DFT results

* Bi2ScO4F [C2/m, monoclinic]: BEEF-vdW V/N 14.3 Å3/atom
* CVMo [P2/m, monoclinic]: HSEsol V/N 11.2 Å3/atom
* SrScPt2Ga2 [P-3m1, trigonal]: PBEsol V/N 20.2 Å3/atom
* ordered Si0.5Sn0.5 [P63mc, hexagonal]: HSE06 V/N 27.1 Å3/atom
* Hf2Sn [Cmmm]: r²SCAN V/N 21.5 Å3/atom
* L12 Pd3Sn, (001)-plane biaxial strain: +1.2%: r²SCAN V/N 16.2 Å3/atom [experimental value: unstrained Pd3Sn (Pm-3m): volume = 15.61 Å³/atom (diffraction)]
* C5N4 [R3c, rhombohedral], at 1 gigapascals: r2SCAN+D3(BJ) V/N 13.0 Å3/atom
* ordered Al0.25In0.75Se2 [Cm, monoclinic]: r2SCAN+D3(BJ) V/N 25.2 Å3/atom